Simulation summary

trigonal SnSi3Ge4 (P3m1, #156) (1 GPa) was studied in CHGNet 0.3.0 (machine-learned potential), where its volume per atom equals 23.3 Å3/atom.

Within WC, Zr4GaSi (I422) is found to have a volume per atom of 19.4 Å3/atom.

Within DFT (LDA), monoclinic Cu2HgGeS2Te2 (C2, #5) is found to have a volume per atom of 22.7 Å3/atom.

Within r2SCAN+rVV10, tetragonal HfSiO4 (I41/amd, #141) is found to have a volume per atom of 10.7 Å3/atom. Experiment gives HfSiO4 (I41/amd) a volume of 10.73 Å³/atom (diffraction).

monoclinic Hg5ZnS5Te (Cm, #8) was studied in DFT-r2SCAN, where its volume per atom equals 26.9 Å3/atom.

Within MACE-MPA-0 (machine-learned potential), TiAl2 (Pmmn) is found to have a volume per atom of 16.4 Å3/atom. Measurements on TiAl2 (Cmmm) find a volume of 16.09 Å³/atom (diffraction).

Mg2Y2AgAu3 (I4mm) was studied in DFT-PBEsol, where its volume per atom equals 20.1 Å3/atom.

rhombohedral Sr2CuGe (R3m, #160) was studied in SevenNet-0 (machine-learned potential), where its volume per atom equals 34.7 Å3/atom.

hexagonal close-packed Ru (uniaxially strained by -1.5% along [11-20]) was studied in DFT-PBEsol, where its volume per atom equals 13.2 Å3/atom. Measurements on unstrained Ru (P63/mmc) find a volume of 13.55 Å³/atom (diffraction).

LiBeSb (P63mc) was studied in DFT-r2SCAN, where its volume per atom equals 17.0 Å3/atom. Measurements on LiBeSb (P63mc) find a volume of 16.78 Å³/atom (diffraction).

Within r2SCAN+D3(BJ), rhombohedral NaAlSe2 (R-3m, #166) is found to have a volume per atom of 20.4 Å3/atom. As measured, NaAlSe2 (C2/c) has a volume of 24.88 Å³/atom (diffraction).

trigonal Ce2O2Te (P-3m1, #164) was studied in DFT-PBEsol, where its volume per atom equals 20.2 Å3/atom. As measured, Ce2O2Te (I4/mmm) has a volume of 21.57 Å³/atom (diffraction).

orthorhombic ScZnSn (Cmcm, #63) was studied in optPBE-vdW, where its volume per atom equals 20.4 Å3/atom.

Within DFT-r2SCAN, rhombohedral Li5HF4 (R-3m, #166) (+3% equibiaxial strain in (0001)) is found to have a volume per atom of 8.4 Å3/atom.

monoclinic Mo2W2Se7S (Cm, #8) was studied in rVV10, where its volume per atom equals 21.0 Å3/atom.

Within vdW-DF3-opt2, Be8SeO7 (P3m1) is found to have a volume per atom of 8.1 Å3/atom.

Within DFT-PBEsol, trigonal Rh3Ag2Sb (P-3m1, #164) (+2.4% equibiaxial strain in (0001)) is found to have a volume per atom of 16.0 Å3/atom.

ZrTi3B2S2 (P3m1) was studied in HSE12s, where its volume per atom equals 13.8 Å3/atom.

MoSi2-type Au2Al (I4/mmm) was studied in DFT (LDA), where its volume per atom equals 15.9 Å3/atom.

Within PET-OMAD-S (machine-learned potential), monoclinic SiSn (Cm, #8) (3 GPa) is found to have a volume per atom of 25.3 Å3/atom.

orthorhombic YAgSSe (Cmm2, #35) was studied in DFT-HSE06, where its volume per atom equals 23.2 Å3/atom.

orthorhombic Mg3ZnO4 (Imm2, #44) (4 GPa) was studied in DFT-r2SCAN, where its volume per atom equals 10.8 Å3/atom.

orthorhombic SiGe (Pmma, #51) (+4.5% equibiaxial strain in (010)) was studied in DFT-PBEsol, where its volume per atom equals 22.8 Å3/atom.

Within DFT-r2SCAN, orthorhombic Mg2RuZn (Imm2, #44) is found to have a volume per atom of 15.7 Å3/atom.

Within rev-vdW-DF2, rhombohedral WS2 (1.5 GPa) is found to have a volume per atom of 17.4 Å3/atom. Experiment gives WS2 (R3m) at ambient pressure a volume of 17.74 Å³/atom (diffraction).

Within SevenNet-l3i5 (machine-learned potential), tetragonal Ba2CoZnN (P4/mmm, #123) is found to have a volume per atom of 24.9 Å3/atom.

monoclinic MgHgZn2TeSe3 (Cm, #8) was studied in DFT-HSE06, where its volume per atom equals 26.9 Å3/atom.

Within r2SCANh+SOC, orthorhombic NaSrZnAs (Imm2, #44) is found to have a volume per atom of 25.2 Å3/atom.

Within HISS, tetragonal Pt2CuAl (P4/mmm, #123) is found to have a volume per atom of 13.7 Å3/atom.

Within DFT-r2SCAN, orthorhombic ZnSe (Pmmn, #59) is found to have a volume per atom of 24.6 Å3/atom. Experimentally, ZnSe (F-43m) has a volume of 22.76 Å³/atom (diffraction).

Within N12, orthorhombic In5N2PAs2 (Imm2, #44) is found to have a volume per atom of 21.6 Å3/atom.

Within DFT-r2SCAN, monoclinic RbKTl2Br4 (P2/m, #10) is found to have a volume per atom of 38.2 Å3/atom.